Simulation summary

[r2SCAN+D4] delafossite silver aluminum oxide (No. 166): calculated band gap = 1.89 eV; vs expt.: optical gap = 3.6 eV (powder, diffuse reflectance)
[HSE06] YbCs2Cl4 (No. 139), +1.5% biaxial strain in the (001) plane: calculated band gap = 2.77 eV
[HSE06] Zn2Pb3SeSTe3 (No. 8): calculated band gap = 1.01 eV
[HSE06] Nb (Fddd), at 9 GPa: calculated band gap = 0.00 eV; vs expt.: Nb (Im-3m) at ambient pressure: band gap = 0 eV (a metal, no gap)
[HSE06] Ta2NbGe2Si4 (No. 21): calculated band gap = 0.00 eV
[HSE06] Zn3CdS2Te2 (No. 6): calculated band gap = 1.32 eV
[LDA+U] ZnCdMgO3 (No. 156): calculated band gap = 0.59 eV
[HSE06] Ta4Mo (I4/m): calculated band gap = 0.00 eV